Calculations on Nb2Pd3Pt3 (Pmmm, No. 47) (m/n superlattice, m = 1, n = 1) with WC yield a mean density of states in a window of roughly ±0.4 eV centred on E_F of 0.525 states/eV per atom. With PET-OMat-S (machine-learned potential), we obtain for TiNbIr2SiGe (P3m1, No. 156) (m/n superlattice, m = 1, n = 1) an atomic volume of 15.1 Å³ per atom. Calculations on Ce2CuAgO2S2 (P21/m, No. 11) (m/n superlattice, m = 2, n = 2) with PBEsol yield an atomic volume of 16.3 Å³ per atom. With PBEsol, we obtain for indium monobismuthide (P2/m, No. 10) (m/n superlattice, m = 3, n = 3) (remark: doubtful) a mean density of states in a window of roughly ±0.4 eV centred on E_F of 0.462 states/eV per atom. With WC, we obtain for LaNbVSi2C (P4/mmm, No. 123) (m/n superlattice, m = 2, n = 2) (remark: doubtful: it includes the strain energy of another functional's geometry) a ΔH_f of -0.62 eV atom⁻¹. Calculations on YNi2SiGe (Pma2, No. 28) (m/n superlattice, m = 2, n = 2) with HSE12s yield a calculated E_gap of 0.00 eV. With r2SCAN, we obtain for TaTiW2 (Pmmm) (3 + 3 superlattice) a ΔH_f of 0.02 eV atom⁻¹. With r2SCAN, we obtain for MnNiSe2 (P-4m2) an optical reflectance for 589 nm light of 36.56 %, a 589 nm refractive index of 2.587, an imaginary refractive index (589 nm) of 1.857, a 193 nm refractive index of 1.465 and an imaginary refractive index (193 nm) of 1.405. With r2SCAN-L, we obtain for a 2D sheet of GaAlSeS (parallel-stacked bilayer, Se on top of S) (remark: doubtful) a CBM depth below vacuum of 3.29 eV. With TPSS, we obtain for Ti2RuIr (Fm-3m, No. 225) (remark: doubtful: it includes the strain energy of another functional's geometry) a ΔH_f of -0.79 eV atom⁻¹. With HSE06, we obtain for Hf8VMo (P2/m, No. 10) (m/n superlattice, m = 1, n = 1) a net magnetic moment μ of 0.23 Bohr magnetons per atom. Calculations on a 2D sheet of LaFI2 (bilayer, parallel stacking, I over I) with r2SCAN+D3(BJ) yield an interlayer binding energy E_b of the two sheets of 0.130 J m⁻². With r2SCAN, we obtain for Y2Ir2AlGa2 (Cm, No. 8) a mean density of states in a window of roughly ±0.4 eV centred on E_F of 0.463 states/eV per atom. Calculations on Ag2Au (P-3m1) with PET-MAD-S 1.6 (machine-learned potential) yield an atomic volume of 17.5 Å³ per atom. Calculations on Hf4Mo (C2/m, No. 12) with MACE-MPA-0 (machine-learned potential) yield an atomic volume of 20.7 Å³ per atom. Calculations on AgInTe2 (Pmn21) with HSE06 yield a ΔH_f of -0.36 eV atom⁻¹. As measured, AgInTe2 (I-42d) has a formation enthalpy of -0.2982 eV/atom (powder, 298 K, solid-state EMF at 420-489 K). Calculations on Cr2CN (P-6m2, No. 187) (m/n superlattice, m = 1, n = 1) with LAK (remark: doubtful: it includes the strain energy of another functional's geometry) yield a ΔH_f of 0.04 eV atom⁻¹. Calculations on MgZnC (P4/mmm) (2 + 2 superlattice) with r2SCAN yield a photon energy at which the absorption coefficient reaches 10 μm⁻¹ of 2.294 eV, an optical reflectance for 589 nm light of 30.63 %, a 589 nm refractive index of 3.438, an imaginary refractive index (589 nm) of 0.359, a 193 nm refractive index of 2.162 and an imaginary refractive index (193 nm) of 2.593. With r2SCAN, we obtain for Ti3Sb (Cmcm, No. 63) an atomic volume of 17.6 Å³ per atom. In experiments on Ti3Sb (Pm-3n), the volume is 17.76 Å³/atom (diffraction). Calculations on In8TeSeS2 (Pmm2, No. 25) (m/n superlattice, m = 2, n = 2) with r2SCAN yield a ΔH_f of -0.36 eV atom⁻¹. With r2SCAN, we obtain for Ru2BC (P-6m2, No. 187) (m/n superlattice, m = 1, n = 1) a mean density of states in a window of roughly ±0.4 eV centred on E_F of 0.332 states/eV per atom. With r2SCAN, we obtain for Y8ON (C2, No. 5) (m/n superlattice, m = 1, n = 1) an atomic volume of 29.5 Å³ per atom. With TASK, we obtain for YZn2AlGa (Pma2, No. 28) (m/n superlattice, m = 2, n = 2) a mean density of states in a window of roughly ±0.4 eV centred on E_F of 0.210 states/eV per atom. With PBEsol+D3, we obtain for AlGaSnBi2 (P4/nmm, No. 129) (m/n superlattice, m = 1, n = 1) an atomic volume of 24.9 Å³ per atom.